{"formula": "cesium hydride", "sg": "Pm-3m", "case": "(111) in-plane biaxial strain of +1%", "xc": "DFT (PBEsol)", "hole mass (harmonic mean over directions) [m_e]": 0.388, "energy relative to the unstrained cell [meV/atom]": 0.332, "mean in-plane stress, positive in tension [GPa]": 0.253}
{"formula": "LiCa2AgCl6", "sg": "R3", "case": "at 1 GPa", "xc": "DFT (PBEsol)", "volume [Å³ per atom]": 23.0}
{"formula": "TiNbSi4", "sg": "F222", "case": "-1.2% strain applied along the [010] axis", "xc": "MACE-MPA-0 (machine-learned potential)", "energy relative to the unstrained cell [meV/atom]": 1.924, "uniaxial stress, positive in tension [GPa]": -3.574}
{"formula": "V2Se3", "sg": "C2/m", "xc": "HSE06+D3(BJ)", "remark": "doubtful: it includes the strain energy of another functional's geometry", "energy of formation [eV per atom]": -0.78}
{"formula": "NbCrF6", "sg": "P4/mmm", "xc": "r2SCAN meta-GGA", "volume [Å³ per atom]": 16.7, "expt.": "NbCrF6 (I4/mmm): volume = 16.22 Å³/atom (293 K, diffraction)"}
{"formula": "YSc2Ge4", "sg": "Immm", "xc": "DFT (PBEsol)", "remark": "without LO-TO splitting", "top optical phonon [cm⁻¹]": 270}
{"formula": "HfZrSnTe6", "sg": "P3m1", "case": "(11-20) in-plane biaxial strain of +1.6%", "xc": "vdW-DF3-opt1", "density of states within about 0.2 eV of the Fermi level [states/eV per atom]": 0.298}
{"formula": "ZrPt5Ag2", "sg": "I4/mmm", "xc": "LDA (VWN)", "theoretical band gap [eV]": 0.00}
{"formula": "ZrTi7S8", "sg": "P-6m2", "xc": "r2SCAN meta-GGA", "theoretical band gap [eV]": 0.00}
{"formula": "Sr2In6Ge", "sg": "P-3m1", "xc": "MS-PBEl", "volume [Å³ per atom]": 28.0}
{"formula": "Ti4Mn3Rh", "sg": "P4/mmm", "xc": "MACE-MPA-0 (machine-learned potential)", "shear modulus (Hill average) [GPa]": 73.12, "Young's modulus (Hill average) [GPa]": 192.1, "elastic constant C11 [GPa]": 313.8, "elastic constant C12 [GPa]": 92.14, "elastic constant C13 [GPa]": 107.3, "elastic constant C33 [GPa]": 305.4}
{"formula": "Bi2YInO6", "sg": "Pc", "xc": "DFT (PBEsol)", "theoretical smallest direct gap [eV]": 3.097}